{"formula": "InO2V", "sg": "C2/m", "xc": "HSE", "magnitude of the largest V magnetic moment within atomic spheres [μB]": 1.52}
{"formula": "Ni5GeSb", "sg": "P4/mmm", "xc": "r²SCAN", "reflectivity (450 nm) [%]": 50, "reflectivity (550 nm) [%]": 61, "reflectivity (633 nm) [%]": 65, "reflectivity (650 nm) [%]": 66}
{"formula": "CFe2Ga2Sc", "sg": "P4/mmm", "xc": "r²SCAN", "plasma frequency [eV]": 3.07, "r.m.s. Fermi speed [×10⁵ m/s]": 2.79, "ρλ [×10⁻¹⁶ Ω m²]": 16.9, "smallest intraband plasma frequency [eV]": 2.89, "Drude plasma energy (maximum over directions) [eV]": 3.15, "ρλ along the most favorable axis [×10⁻¹⁶ Ω m²]": 15.8}
{"formula": "Ru2Ti3Zr", "sg": "P4/mmm", "xc": "r²SCAN", "plasma frequency [eV]": 3.87, "r.m.s. Fermi speed [×10⁵ m/s]": 3.86, "ρλ [×10⁻¹⁶ Ω m²]": 13.5, "smallest intraband plasma frequency [eV]": 3.13, "Drude plasma energy (maximum over directions) [eV]": 4.19, "ρλ along the most favorable axis [×10⁻¹⁶ Ω m²]": 11.6}
{"formula": "calcium magnesium metasilicate (CaMgSi2O6)", "sg": "C2/c", "xc": "r²SCAN", "effective hole mass along a direction tilted 16° from the c axis [m_e]": 4.0, "effective mass of holes at 16° to the bc-plane normal [m_e]": 9.6, "hole effective mass along the b axis [m_e]": 11}
{"formula": "Rh2Y3", "sg": "R-3", "xc": "r²SCAN", "shear modulus G [GPa]": 23.2, "modulus of elasticity in tension [GPa]": 63.4, "Poisson's ratio": 0.37, "D_calc [g cm⁻³]": 6.72, "modulus of hydrostatic compression [GPa]": 80.3, "universal anisotropy factor AU": 0.22}
{"formula": "TaRh3Al2", "sg": "P4/mmm", "xc": "r²SCAN", "mean atoms-in-molecules (AIM) basin volume for Ta [Å^3]": 13.9, "mean atoms-in-molecules (AIM) basin volume for Rh [Å^3]": 20.0, "mean atoms-in-molecules (AIM) basin volume for Al [Å^3]": 4.9}
{"formula": "AgBiSn2", "sg": "P4/mmm", "xc": "r2SCAN+rVV10", "average Bader charge of Ag [e]": -0.26, "average Bader charge of Sn [e]": 0.11, "average Bader charge of Bi [e]": 0.03}
{"formula": "CuAuZn2", "sg": "P4/mmm", "xc": "r²SCAN", "atomic volume [Å³ per atom]": 14.1, "measured": "CuAuZn2 (Fm-3m): volume = 14.26 Å³/atom (diffraction)"}
{"formula": "CrMg6NiO8", "sg": "P4/mmm", "xc": "r2SCAN+U", "nearest-neighbour Mg–O distance [Å]": 2.05, "nearest-neighbour Cr–O distance [Å]": 2.06, "nearest-neighbour Ni–O distance [Å]": 2.12}
{"formula": "AgNiO6Pd2", "sg": "C2/m", "xc": "r2SCAN+U", "logarithmic derivative of the magnetic moment with respect to volume": -0.16, "modulus of hydrostatic compression [GPa]": 64.9}
{"formula": "C10H32CuN2O14P4", "sg": "P-1", "xc": "r2SCAN+rVV10", "spontaneous magnetization [T]": 0.022}
{"formula": "CuHfRbSTe2", "sg": "Cmcm", "xc": "r2SCAN+rVV10", "electric field gradient Vzz at Rb [×10²¹ V/m²]": 3.99, "(Vxx − Vyy)/Vzz at the Rb site": 0.19, "absolute value of eQV_zz/h at the rubidium nucleus [MHz]": 12.9, "highest-frequency Rb NQR line [MHz]": 6.47, "electric field gradient Vzz at Cu [×10²¹ V/m²]": 2.97, "(Vxx − Vyy)/Vzz at the Cu site": 0.74}
{"formula": "Cs2CuCl7", "sg": "I4/mmm", "xc": "HSE", "theoretical Eg (direct) [eV]": 1.77, "theoretical energy gap including spin-orbit interaction [eV]": 1.76}
{"formula": "AcBr6In2Na", "sg": "R3", "xc": "r2SCAN+rVV10", "formation energy from the elements [eV/atom]": -1.52}
{"formula": "FeLuO3", "sg": "P63cm", "xc": "r2SCAN+U", "Lu 5d electron count per atom (filled states)": 1.2, "Lu 5d-band center vs. VBM (occupied states) [eV]": -3.29, "Lu 4f electron count per atom (filled states)": 14, "Lu 4f-band center vs. VBM (occupied states) [eV]": -2.02, "Fe 3d electron count per atom (filled states)": 5.7, "Fe 3d-band center vs. VBM (occupied states) [eV]": -5.97}
{"formula": "AlGa2Te3", "sg": "C2/m", "xc": "r2SCAN+rVV10", "effective mass of electrons [m_e]": 0.32}
{"formula": "SrCa2Ga", "sg": "Cmcm", "xc": "r²SCAN", "C44 [GPa]": 10.5, "C55 [GPa]": 27.2, "C66 [GPa]": 16.4}
{"formula": "Ba2In4Pt3Rh", "sg": "P-4m2", "xc": "r²SCAN", "magnetic moment [μ_B/atom]": 0.03}
{"formula": "BrI2Rb3", "sg": "Immm", "xc": "HSE", "theoretical Eg (direct) [eV]": 4.92, "theoretical energy gap including spin-orbit interaction [eV]": 4.62, "theoretical SOC-corrected minimum direct gap [eV]": 4.62}
{"formula": "C16H12ClFO2S", "sg": "P-1", "xc": "r2SCAN+rVV10", "m* of holes at 27° from the a-axis [m_e]": 5.2, "m* of holes at 17° from the normal to (001) [m_e]": 9.8, "mh* (8° from b) [m_e]": 15}
{"formula": "CsF6GdRb2", "sg": "C2/m", "xc": "r²SCAN", "nearest-neighbour Gd–F distance [Å]": 2.22, "nearest-neighbour Rb–F distance [Å]": 2.78, "nearest-neighbour Cs–F distance [Å]": 2.89}
{"formula": "Ga3In5", "sg": "Cmmm", "xc": "r²SCAN", "atomic volume [Å³ per atom]": 23.2}
{"formula": "TiNiP", "sg": "P21/m", "xc": "r²SCAN", "average Bader charge of Ti [e]": 1.43, "average Bader charge of Ni [e]": -0.17, "average Bader charge of P [e]": -1.26}
{"formula": "Nb2FeB2", "sg": "Immm", "xc": "r²SCAN", "plasma frequency [eV]": 4.17, "r.m.s. Fermi speed [×10⁵ m/s]": 4.77, "ρλ [×10⁻¹⁶ Ω m²]": 14.1, "smallest intraband plasma frequency [eV]": 4.01, "Drude plasma energy (maximum over directions) [eV]": 4.42, "ρλ along the most favorable axis [×10⁻¹⁶ Ω m²]": 12.6}
{"formula": "BaPbHgO2I2", "sg": "Cm", "xc": "r2SCAN+rVV10", "formation energy relative to the convex hull [meV per atom]": 1, "cohesive energy Ec [eV/atom]": 3.58, "D_calc [g cm⁻³]": 7.24, "formation energy per atom including spin-orbit coupling [eV/atom]": -1.435}
{"formula": "Ra2Ag5CmS6", "sg": "C2/m", "xc": "r²SCAN", "formation energy from the elements [eV/atom]": -1.18}
{"formula": "AlBa2O6Te", "sg": "R-3m", "xc": "r²SCAN", "effective mass of electrons [m_e]": 2.00}
{"formula": "CoNi3", "sg": "Pmmm", "xc": "r²SCAN", "magnetic moment [μ_B/atom]": 1.00, "measured": "Co0.25Ni0.75 (alloy, Fm-3m): saturation moment per atom = 0.89 μB"}
{"formula": "rock salt ytterbium monoxide", "xc": "r²SCAN", "unscreened plasma energy of the conduction electrons [eV]": 1.13, "lowest volume plasmon energy Ep [eV]": 14.35, "percentage of solar radiation absorbed by an opaque slab [%]": 61, "visible transmittance T_vis at a film thickness of 10 nm [%]": 58, "mean imaginary part of the interband dielectric function from 800 to 2500 nm": 18}
{"formula": "DySb", "sg": "Fm-3m", "xc": "r2SCAN+rVV10", "orbital-resolved DOS at EF for Dy 5d (eV⁻¹ per Dy atom)": 0.13, "orbital-resolved DOS at EF for Sb 5s (eV⁻¹ per Sb atom)": 0.00, "orbital-resolved DOS at EF for Sb 5p (eV⁻¹ per Sb atom)": 0.091}
{"formula": "HgC10N2H8Br2", "sg": "Cmmm", "xc": "r2SCAN+rVV10", "absolute value of eQV_zz/h at the bromine nucleus [MHz]": 105, "highest-frequency Br NQR line [MHz]": 53.9}